Calculated properties

When zinc-blende indium nitride is calculated with PBEsol (remark: doubtful), the shear modulus (Hill average) is 49.24 GPa, the Young's modulus (Hill average) is 132.0 GPa, the elastic constant C11 is 171.4 GPa, the elastic constant C12 is 120.5 GPa, the elastic constant C44 is 76.43 GPa and the Poisson's ratio (Hill average) is 0.340.
We ran MACE-MPA-0+D3(BJ) (machine-learned potential) on cubic barium stannate (#221) and found that its shear modulus (Hill average) is 87.54 GPa, its Young's modulus (Hill average) is 217.4 GPa, its elastic constant C11 is 264.3 GPa, its elastic constant C12 is 78.52 GPa, its elastic constant C44 is 84.14 GPa and its Poisson's ratio (Hill average) is 0.242. When it is measured, the shear modulus is 99.9 GPa (polycrystal, 95% dense, ultrasonic pulse-echo), the Young's modulus is 244 GPa (cubic, ceramic) and the Poisson's ratio is 0.221 (polycrystal, 95% dense, ultrasonic pulse-echo).
We ran PET-OMat-S (machine-learned potential) on orthorhombic MnFe2Co2 (#71) and found that its shear modulus (Hill average) is 65.15 GPa, its Young's modulus (Hill average) is 158.7 GPa, its Poisson's ratio (Hill average) is 0.218, its longitudinal speed of sound in a polycrystal is 4.624 km/s, its transverse speed of sound in a polycrystal is 2.777 km/s and its elastic Debye temperature is 408.9 K.
We ran MACE-MPA-0 (machine-learned potential) on hexagonal KCoNiIn9 (#187) and found that its shear modulus (Hill average) is 17.87 GPa, its Young's modulus (Hill average) is 46.73 GPa, its highest zone-centre vibration of the computed cell is 212.2 cm⁻¹, its energy of mixing from KCo2In9 and KNi2In9 in the P6/mmm structure is -0.296 meV/atom, its Poisson's ratio (Hill average) is 0.308 and its longitudinal speed of sound in a polycrystal is 3.107 km/s.